Relaxed structures from a DFT study of Sn on Mg's site in MgAl2O4 (Fd-3m)

They can include metastable forms and reference structures, such as a clean host or a free molecule. Learned potentials proposed many of the starting structures, and made any amorphous part.

A periodic cell (Al24Mg11O48Sn, charge +1, net moment 1 μB), relaxed in HSE06 with forces of up to 0.17 eV/Å left:
84
Lattice="-8.0847 -4.0424 4.0424 -4.0424 4.0424 8.0847 -4.0424 8.0847 -4.0424" pbc="T T T"
Al -4.056 6.007 -2.01
O -5.964 6.159 -1.905
O -9.945 3.879 -0.166
O -4.158 6.16 -0.104
O -5.964 7.96 -0.103
Al -2.074 2.028 -0.016
Al -8.032 4.023 -0.016
Al -6.063 6.055 0
O -3.943 1.902 0.11
O -6.163 4.145 0.11
O -7.981 5.941 0.114
Mg -7.063 1.005 1.004
Sn -11.115 5.047 1.009
Mg -7.077 9.094 1.003
O -3.944 0.106 1.906
O -10.223 1.912 1.9
O -2.128 1.898 1.901
O -7.978 4.154 1.902
O -6.163 5.945 1.909
Al -2.075 -0.018 2.031
Al -4.05 2.019 2.022
Al -6.057 4.032 2.022
Al -8.032 6.071 2.031
O -8.2 -0.105 2.117
O -5.956 2.128 2.131
O -4.152 3.921 2.128
O -8.184 7.981 2.135
O -12.289 3.877 2.177
O -9.945 6.221 2.178
Mg -5.053 -1.013 3.026
Mg -9.091 3.025 3.031
Mg -5.049 7.066 3.029
O -8.242 -1.867 3.88
O -10.005 -0.105 3.923
O -4.154 2.126 3.928
O -5.95 3.929 3.926
O -8.186 6.173 3.937
O -9.987 7.98 3.938
Al -8.097 0.049 4.026
Al -6.059 2.024 4.035
Al -4.045 4.033 4.031
Al -8.082 8.079 4.04
Al -12.139 4.023 4.091
O -10.221 4.154 4.145
O -12.009 5.941 4.142
Al -10.091 6.071 4.091
O -6.173 8.18 4.15
O -6.179 0.103 4.155
O -7.971 1.918 4.152
O -7.966 9.997 4.156
Mg -7.073 5.04 5.049
Mg -11.119 9.094 5.046
Mg -11.119 1.005 5.06
O -7.967 0.103 5.943
O -6.176 1.919 5.947
O -7.973 8.181 5.95
O -12.013 4.146 5.96
O -3.924 4.152 5.952
O -10.215 5.945 5.96
Al -6.05 0.05 6.073
Al -8.088 2.024 6.063
Al -10.1 4.032 6.065
Al -12.123 6.056 6.06
Al -6.063 8.079 6.059
O -9.992 2.128 6.167
O -8.196 3.93 6.173
O -14.028 6.158 6.159
O -5.96 6.172 6.162
O -12.226 7.961 6.159
Mg -9.097 -1.013 7.069
Mg -5.055 3.027 7.068
Mg -9.094 7.066 7.073
O -8.195 2.127 7.969
O -9.995 3.921 7.971
O -12.227 6.16 7.966
Al -10.101 2.019 8.073
Al -8.092 4.033 8.077
Al -14.133 6.007 8.067
O -10.217 0.107 8.178
O -12.013 1.902 8.179
O -6.171 4.153 8.199
Al -10.092 -0.019 10.047
O -10.221 1.898 9.994
Al -12.138 2.027 10.049

A periodic cell (Al24Mg11O48Sn), relaxed in HSE06:
84
Lattice="-8.0847 -4.0424 4.0424 -4.0424 4.0424 8.0847 -4.0424 8.0847 -4.0424" pbc="T T T"
Al -4.075 6.017 -2.002
O -6.002 6.134 -1.89
O -9.883 3.818 -0.237
O -4.182 6.133 -0.072
O -6.002 7.946 -0.074
Al -2.078 2.041 -0.026
Al -8.042 4.009 -0.027
Al -6.08 6.048 0.008
O -3.959 1.905 0.108
O -6.168 4.134 0.116
O -7.987 5.932 0.12
Mg -7.053 1.006 0.997
Sn -11.129 5.039 1
Mg -7.091 9.101 0.999
O -3.965 0.1 1.913
O -10.234 1.917 1.894
O -2.148 1.9 1.905
O -7.976 4.146 1.906
O -6.173 5.938 1.921
Al -2.084 -0.03 2.046
Al -4.055 2.015 2.022
Al -6.07 4.031 2.024
Al -8.047 6.077 2.042
O -8.217 -0.073 2.086
O -5.959 2.126 2.133
O -4.161 3.918 2.132
O -8.17 8.006 2.145
O -12.365 3.817 2.246
O -9.896 6.279 2.231
Mg -5.072 -1.032 3.045
Mg -9.114 3.032 3.014
Mg -5.063 7.073 3.027
O -8.314 -1.792 3.813
O -10.041 -0.074 3.911
O -4.162 2.129 3.928
O -5.954 3.927 3.93
Al -8.114 0.052 4.013
Al -6.068 2.024 4.038
Al -4.047 4.034 4.031
O -8.168 6.184 3.961
O -9.983 8.006 3.958
Al -8.085 8.092 4.043
O -7.981 1.932 4.147
Al -12.155 4.009 4.087
O -12.008 5.932 4.141
Al -10.086 6.077 4.081
O -6.179 8.19 4.142
O -6.184 0.117 4.154
O -10.222 4.146 4.152
O -7.973 10.004 4.155
Mg -7.08 5.033 5.048
Mg -11.129 9.101 5.037
Mg -11.13 1.005 5.075
O -7.974 0.117 5.943
O -3.928 4.154 5.938
O -7.986 8.19 5.949
O -6.174 1.931 5.954
O -12.012 4.134 5.96
O -10.206 5.938 5.955
Al -12.12 6.048 6.048
Al -6.046 0.047 6.082
Al -8.089 2.024 6.06
Al -10.104 4.031 6.058
O -14.018 6.135 6.126
O -5.993 6.188 6.135
O -12.203 7.946 6.126
Al -6.077 8.094 6.05
O -9.994 2.126 6.168
O -8.197 3.927 6.173
Mg -9.082 -1.032 7.055
Mg -5.047 3.046 7.08
Mg -9.101 7.073 7.065
O -12.201 6.133 7.946
O -8.2 2.129 7.965
O -9.996 3.918 7.966
Al -10.105 2.015 8.072
Al -8.096 4.034 8.081
Al -14.13 6.017 8.054
O -10.215 0.1 8.163
O -12.02 1.905 8.168
O -6.189 4.154 8.2
Al -10.082 -0.03 10.044
O -10.223 1.9 9.979
Al -12.154 2.041 10.049

A periodic cell (Al24Mg11O48Sn, charge +2), relaxed in DD-RSH-CAM:
84
Lattice="-8.0847 -4.0424 4.0424 -4.0424 4.0424 8.0847 -4.0424 8.0847 -4.0424" pbc="T T T"
Al -4.042 5.987 -2.02
O -5.929 6.189 -1.918
O -10.006 3.938 -0.099
O -4.141 6.194 -0.137
O -5.931 7.976 -0.135
Al -2.088 2.019 -0.005
Al -8.014 4.041 -0.006
Al -6.048 6.068 -0.01
O -3.939 1.9 0.116
O -6.158 4.165 0.107
O -7.975 5.948 0.111
Mg -7.075 1.009 1.013
Sn -11.116 5.056 1.007
Mg -7.073 9.094 1.005
O -3.937 0.118 1.899
O -10.222 1.907 1.901
O -2.118 1.897 1.896
O -7.98 4.169 1.893
O -6.155 5.952 1.892
Al -2.086 -0.003 2.018
Al -4.052 2.026 2.022
Al -6.046 4.038 2.021
Al -8.012 6.067 2.018
O -8.193 -0.134 2.148
O -5.955 2.138 2.133
O -12.223 3.939 2.117
O -4.149 3.923 2.125
O -10.002 6.165 2.119
O -8.211 7.954 2.126
Mg -5.046 -0.995 3.012
Mg -9.08 3.027 3.043
Mg -5.041 7.063 3.029
O -8.184 -1.922 3.938
O -9.974 -0.134 3.929
O -4.155 2.133 3.925
O -5.944 3.936 3.921
O -8.215 6.165 3.907
O -9.996 7.954 3.911
Al -8.085 0.067 4.037
Al -6.057 2.034 4.032
Al -4.045 4.036 4.026
Al -8.087 8.067 4.035
Al -12.128 4.041 4.109
O -10.229 4.169 4.144
O -12.011 5.948 4.147
Al -10.104 6.067 4.112
O -6.184 0.1 4.16
O -7.965 1.92 4.158
O -6.178 8.169 4.157
O -7.963 9.99 4.159
Mg -11.11 1.009 5.047
Mg -11.118 9.094 5.05
Mg -7.072 5.049 5.05
O -7.962 0.1 5.938
O -6.182 1.919 5.94
O -7.965 8.169 5.945
O -12.015 4.165 5.965
O -3.919 4.16 5.961
O -10.231 5.952 5.967
Al -6.061 0.069 6.061
Al -8.09 2.035 6.065
Al -10.102 4.038 6.077
Al -12.133 6.068 6.075
Al -6.056 8.065 6.066
O -9.989 2.138 6.168
O -8.202 3.936 6.178
O -14.041 6.189 6.194
O -5.93 6.163 6.192
O -12.257 7.976 6.192
Mg -9.11 -0.995 7.077
Mg -5.065 3.021 7.057
Mg -9.094 7.062 7.082
O -8.197 2.133 7.967
O -9.998 3.923 7.974
O -12.26 6.194 7.982
Al -10.1 2.026 8.07
Al -8.097 4.037 8.077
Al -14.143 5.988 8.081
O -10.224 0.118 8.185
O -12.007 1.9 8.183
O -6.162 4.16 8.203
Al -10.105 -0.004 10.036
O -10.227 1.896 10.005
Al -12.127 2.019 10.034

A periodic cell (Al24Mg11O48Sn, charge +1, net moment 1 μB), relaxed in DD-RSH-CAM:
84
Lattice="-8.0847 -4.0424 4.0424 -4.0424 4.0424 8.0847 -4.0424 8.0847 -4.0424" pbc="T T T"
Al -4.054 6.005 -2.012
O -5.959 6.164 -1.902
O -9.944 3.877 -0.168
O -4.161 6.165 -0.109
O -5.959 7.958 -0.109
Al -2.076 2.027 -0.015
Al -8.03 4.024 -0.015
Al -6.063 6.056 -0.001
O -3.941 1.9 0.113
O -6.166 4.149 0.114
O -7.977 5.938 0.117
Mg -7.066 1.005 1.004
Sn -11.115 5.047 1.009
Mg -7.076 9.093 1.004
O -3.941 0.11 1.903
O -10.225 1.909 1.898
O -2.132 1.896 1.899
O -7.974 4.156 1.899
O -6.166 5.941 1.905
Al -2.077 -0.017 2.03
Al -4.049 2.019 2.021
Al -6.057 4.032 2.023
Al -8.03 6.069 2.03
O -8.204 -0.111 2.123
O -5.952 2.131 2.134
O -4.155 3.918 2.131
O -8.19 7.975 2.139
O -12.291 3.876 2.179
O -9.943 6.222 2.179
Mg -5.052 -1.012 3.025
Mg -9.09 3.025 3.032
Mg -5.049 7.066 3.028
O -8.244 -1.865 3.878
O -9.999 -0.111 3.919
O -4.157 2.13 3.924
O -5.947 3.925 3.924
O -8.191 6.177 3.932
O -9.984 7.975 3.933
Al -8.095 0.051 4.028
Al -6.059 2.024 4.035
Al -4.045 4.033 4.031
Al -8.082 8.079 4.04
Al -12.138 4.024 4.093
O -10.224 4.156 4.149
O -12.006 5.938 4.146
Al -10.092 6.069 4.093
O -6.181 0.106 4.158
O -7.968 1.915 4.155
O -6.176 8.183 4.152
O -7.964 9.993 4.158
Mg -7.073 5.042 5.05
Mg -11.119 9.093 5.046
Mg -11.118 1.005 5.057
O -7.964 0.106 5.941
O -6.178 1.915 5.944
O -3.921 4.155 5.947
O -7.97 8.183 5.947
O -12.009 4.149 5.957
O -10.218 5.941 5.957
Al -6.051 0.052 6.072
Al -8.088 2.024 6.063
Al -10.1 4.032 6.066
Al -12.123 6.056 6.06
Al -6.064 8.079 6.059
O -9.988 2.131 6.171
O -8.199 3.925 6.176
O -14.025 6.164 6.164
O -5.955 6.176 6.168
O -12.231 7.957 6.164
Mg -9.098 -1.012 7.07
Mg -5.056 3.027 7.066
Mg -9.094 7.066 7.073
O -8.198 2.13 7.965
O -9.992 3.918 7.968
O -12.232 6.165 7.962
Al -10.101 2.019 8.073
Al -8.092 4.033 8.078
Al -14.135 6.005 8.069
O -10.22 0.11 8.181
O -12.01 1.899 8.182
O -6.175 4.156 8.201
Al -10.093 -0.017 10.045
O -10.224 1.896 9.99
Al -12.137 2.026 10.047

A periodic cell (Al24Mg11O48Sn), relaxed in DD-RSH-CAM with forces of up to 0.23 eV/Å left:
84
Lattice="-8.0847 -4.0424 4.0424 -4.0424 4.0424 8.0847 -4.0424 8.0847 -4.0424" pbc="T T T"
Al -4.076 6.021 -1.999
Al -6.12 8.054 -1.994
O -6.002 6.138 -1.885
O -9.881 3.817 -0.236
O -4.189 6.134 -0.074
O -6.002 7.941 -0.077
Al -2.072 2.045 -0.029
Al -8.045 4.006 -0.03
Al -6.082 6.047 0.01
O -3.947 1.902 0.111
O -6.179 4.136 0.119
O -7.985 5.927 0.124
Mg -7.055 1.006 0.994
Sn -11.123 5.04 1.005
Mg -7.09 9.098 1.002
O -3.951 0.107 1.905
O -10.237 1.916 1.891
O -2.152 1.898 1.9
O -7.975 4.147 1.902
O -6.181 5.933 1.919
Al -4.055 2.019 2.022
Al -6.072 4.03 2.024
Al -8.05 6.077 2.044
O -8.221 -0.073 2.088
O -5.955 2.129 2.135
O -4.166 3.917 2.138
O -12.364 3.816 2.247
O -9.893 6.28 2.234
O -8.172 8.004 2.15
Mg -5.067 -1.027 3.039
Mg -9.109 3.028 3.019
Mg -5.063 7.074 3.028
O -8.311 -1.796 3.816
O -10.04 -0.073 3.907
O -4.164 2.132 3.924
O -5.954 3.92 3.927
Al -8.116 0.044 4.011
Al -6.066 2.021 4.036
Al -4.052 4.034 4.033
O -8.171 6.191 3.957
O -9.978 8.003 3.956
Al -8.085 8.095 4.043
Al -12.158 4.005 4.083
O -12.004 5.927 4.142
Al -10.084 6.078 4.078
O -6.182 8.201 4.146
O -6.188 0.118 4.157
O -7.975 1.916 4.153
O -10.226 4.147 4.153
O -7.969 10.002 4.159
Mg -7.082 5.036 5.045
Mg -11.126 9.098 5.038
Mg -11.134 1.006 5.073
O -7.971 0.118 5.94
O -6.181 1.918 5.947
O -12.008 4.136 5.949
O -3.926 4.159 5.936
O -10.209 5.934 5.947
O -7.982 8.201 5.947
Al -12.118 6.047 6.046
Al -6.044 0.042 6.084
Al -8.091 2.021 6.062
Al -10.103 4.03 6.056
O -14.013 6.138 6.127
O -5.992 6.193 6.135
O -12.205 7.941 6.126
Al -6.077 8.096 6.051
O -9.992 2.129 6.173
O -8.201 3.92 6.173
Mg -9.089 -1.027 7.061
Mg -5.051 3.041 7.077
Mg -9.1 7.074 7.065
O -12.203 6.135 7.939
O -8.204 2.132 7.964
O -9.99 3.918 7.961
Al -10.106 2.019 8.073
Al -8.094 4.034 8.076
Al -14.128 6.021 8.051
O -10.222 0.107 8.176
O -12.017 1.902 8.18
O -6.192 4.159 8.202
O -10.227 1.898 9.976
Al -10.08 -0.031 10.05
Al -12.157 2.045 10.055
